Computed values

Compound; Symmetry; System; Method; Remark; Result; observed
Au6 Si1 Sr1(10-10) surface; No. 166; 9.7 Å thick layer; GGA-PBEsol; -; work function 4.32 eV; -
Sn1 Yb1 Zn1; -; thin (11-20)-oriented layer, film thickness ~9 Å; GGA-PBEsol; doubtful; density of states within about 0.2 eV of the Fermi level 2.248 states/eV per atom; -
Bi1 La1 Li2 Se4; No. 10; -; GGA-PBEsol; -; "lattice constant a 6.865 Å; lattice constant b 4.171 Å; lattice constant c 7.195 Å"; -
Cd1 S1(11-20) surface; No. 160; 6.2 Å thick layer; N12-SX; -; electron affinity 3.49 eV; Cd1 S1 (P63mc): electron affinity = 4.8 eV (single crystal, photoemission)
Co1 Ga1 Mn1(100) surface; No. 107; 5.9 Å thick layer; GGA-PBEsol; -; "density of states within about 0.2 eV of the Fermi level 0.671 states/eV per atom; spin polarisation near the Fermi level -9.24 %; largest spin moment on one atom 3.646 μB"; -
Ge1 Si9 Sn2; No. 156; neutral missing Si atom (V_Si) (site 3 of 9), 48 atoms/cell; r2SCAN meta-GGA; -; "mean outward shift of the defect site's first shell of neighbours -0.501 Å; largest shift of a host atom 2.056 Å"; -
Al1 B5 N6(100) surface; No. 5; 7.9 Å thick layer; r2SCAN meta-GGA; -; ionization energy 7.04 eV; -
B1 Rb1 S3(001) surface; No. 14; 8.4 Å thick layer; HSE06 hybrid DFT; -; calculated smallest direct gap 3.464 eV; -
SnGeSi10; P3m1; neutral Ge-on-Si antisite (site 5 of 10), 48-atom cell; GAM; -; "calculated widest gap near the Fermi level 0.297 eV; calculated gap between filled and empty levels 0.297 eV"; -
ZrTiTa2N4; Pmm2; Hf substituting for Zr, under -1% of biaxial strain in the (001) plane (on the ordered crystal's own axes), 1 in 4; GGA-PBEsol; -; "lattice constant a 2.962 Å; lattice constant b 5.356 Å; lattice constant c 5.227 Å; mean distance from the doped site to its 6 nearest neighbours 2.207 Å; change in volume per atom -0.164 %"; -
Al1 Au1 C2 Nb4(11-20) surface; No. 187; 7.8 Å thick layer; GGA-PBEsol; -; calculated band gap 0.00 eV; -
ZrIrP; P-62m; (10-10) surface, 22.1 Å film; r2SCAN meta-GGA; -; density of states within about 0.2 eV of the Fermi level 0.493 states/eV per atom; -